Within GGA-PBEsol, GeSi₂N₄ (space group P2₁/m) (uniaxial strain ε = +2% along [010]) (remark: doubtful) is found to have an energy relative to the unstrained structure of 5.863 meV/atom.
WMoO6 (space group Amm2) (at 3 GPa) was studied in vdW-DF2, where its theoretical E_g^dir equals 1.265 eV.
Within GGA-PBEsol, Mg₅HgS₆ (space group P3m1) is found to have a density of 3.094 g/cm3, a mean nearest-neighbour distance of 2.458 angstrom, a lattice parameter a of 4.052 angstrom, a lattice parameter c of 19.42 angstrom and an average distance from the Mg site to its 4 nearest neighbors of 2.453 angstrom.
Within LDA, Ga₂AlBN₄ (space group P3m1) (under an applied pressure of 8 GPa) is found to have a theoretical E_g^dir of 3.303 eV.
Within SevenNet-0 (machine-learned potential), Ge3Bi2Se3Te3 (space group C2/m) is found to have a cell volume per atom of 29.7 Å3/atom.
NaBiS₂ (space group R3̄m) was studied in GW (G₀W₀@PBE), where its theoretical band gap E_g equals 2.15 eV. In the lab, NaBiS2 (alloy, Fm-3m) shows a band gap of 1.4 eV (nanostructure, optical absorption).
Within LAK, In₂SbBi (space group P4mm) (under an applied pressure of 6 GPa) (remark: doubtful) is found to have a Fermi velocity averaged over the Fermi surface of 7.641 10⁵ m/s.
Within HSE, beta-SiC is found to have a theoretical band gap E_g of 2.39 eV. As measured, SiC (F-43m) has a band gap of 2.3 eV (3C, indirect).
TaNbAl6 (space group C2/m) was studied in GGA-PBEsol, where its mean density of states in a window of roughly ±0.4 eV centred on E_F equals 0.166 states/eV per atom.
Within MACE-MPA-0 (machine-learned potential), WMoB₄ (space group P6₃mc) is found to have an energy difference ΔE with respect to the P3̄m1 arrangement having 14% dissimilar-atom pairs of 3.259 meV/atom.
Ti₄CN₃ (space group Cmmm) (uniaxial strain ε = +1.6% along [001]) was studied in GGA-PBE, where its cell volume per atom equals 9.8 Å3/atom.
HfCo₂ (space group Fd3̄m) (under an applied pressure of 12 GPa) was studied in PET-OMAD-S (machine-learned potential), where its lowest ω_opt(Γ) (< 0 if imaginary) equals 123.5 cm-1.
BaSnO2S (space group P4/mmm) (at 5 GPa) was studied in GGA-PBE, where its change in cell volume equals -5.074 %.
SiGe (space group P6₃/mmc) was studied in GGA-PBEsol, where its E_form equals 0.27 eV atom⁻¹.
TiS (space group P6̄m2) (uniaxial strain ε = -1% along [0001]) was studied in GGA-PBEsol, where its cell volume per atom equals 14.3 Å3/atom. In experiments on unstrained TiS (R-3m), the volume is 14.86 Å³/atom (diffraction).
CoTi2Al (space group R3m) was studied in PET-OMat-S (machine-learned potential), where its cell volume per atom equals 15.0 Å3/atom.
Within r²SCAN, Sr₂InVS₆ (space group Pmm2) (under an applied pressure of 2 GPa) is found to have a cell volume per atom of 23.9 Å3/atom.
MgZnAl4O8 (space group F-43m) was studied in GGA-PBE (remark: doubtful: it includes the strain energy of another functional's geometry), where its E_form equals -2.81 eV atom⁻¹.
Within GGA-PBE, Rb₂MnTe₂ (space group Ibam) (under an applied pressure of 4 GPa) is found to have a theoretical band gap E_g of 0.71 eV.
HfZrSn₂S₈ (space group C2/m) (uniaxial strain ε = +1% along [010]) was studied in GGA-PBEsol, where its theoretical band gap E_g equals 0.19 eV.
W₂Mo₂S₃Te₅ (space group Pm) (+1.5% [100] uniaxial strain, lateral dimensions fixed) was studied in optB88-vdW, where its hole effective mass m_h* harmonically averaged over directions equals 1.633 m_e, its energy relative to the unstrained structure equals 2.354 meV/atom and its longitudinal stress in uniaxial tension (+) or compression (−) equals 2.045 GPa.
Within GGA-PBEsol, CrIn₂O₄ (space group Fd3̄m) (remark: not the ground state) is found to have a cell volume per atom of 13.0 Å3/atom.
Within PET-MAD-S 1.6 (machine-learned potential), InAu₂Sb₃ (space group Imm2) is found to have a Hill-averaged shear modulus G_H of 12.08 GPa and a VRH Young's modulus of 33.99 GPa.
Sn3PbSeS3 (space group Imma) was studied in GGA-PBEsol, where its E_form equals -0.48 eV atom⁻¹.
CoAl₃ (space group P4/mmm) (biaxially strained by +1.6% in the (001) plane) was studied in GGA-PBEsol, where its lowest ω_opt(Γ) (< 0 if imaginary) equals 104.1 cm-1.
Within r²SCAN, BaAl2 (space group Fd-3m) (on the lattice of CaAl2) is found to have a bulk modulus B of 90 GPa.
WNbO₄ (space group Pmmm) was studied in CHGNet 0.3.0 (machine-learned potential) (remark: doubtful: it relaxed to a cell whose proportions differ from the given one's by over 8%), where its lowest ω_opt(Γ) (< 0 if imaginary) equals -25.76 cm-1.
Within GGA-PBEsol, SnSi₃ (space group Fmm2) (biaxially strained by +1.5% in the (010) plane) is found to have a longest Sn–X distance (X = first-shell neighbor) of 2.630 angstrom and a strain perpendicular to the (010) plane of -1.416 %.
ZrTi₂NbSi₈ (space group Pm) (uniaxial strain ε = +2% along [100]) was studied in r²SCAN, where its lattice parameter a equals 7.280 angstrom, its cell length b equals 3.581 angstrom, its lattice parameter c equals 7.204 angstrom, its density equals 4.611 g/cm3, its mean nearest-neighbour distance equals 2.522 angstrom and its minimum distance from Nb to its nearest neighbors equals 2.663 angstrom.
Within r²SCAN, InAlN₂ (space group P3m1) (lattice parameters set to InGaN₂ values) is found to have a theoretical band gap E_g of 1.26 eV. When Al0.5In0.5N (alloy, wurtzite, P63mc) is measured, the optical gap is 2.56 eV (film, sputtered on sapphire, degenerate n-type 10^20-10^21 cm-3, Burstein-Moss shifted).
Within MACE-MPA-0 (machine-learned potential), Mg₂Cu₂SiGeO₈ (space group Imm2) is found to have a cell volume per atom of 10.3 Å3/atom.
BaSrZr₂O₆ (space group Fm3̄m) was studied in GGA-PBEsol, where its Hill-averaged shear modulus G_H equals 96.43 GPa, its VRH Young's modulus equals 241.8 GPa, its C11 equals 332.8 GPa, its C12 equals 79.43 GPa and its C44 equals 80.25 GPa.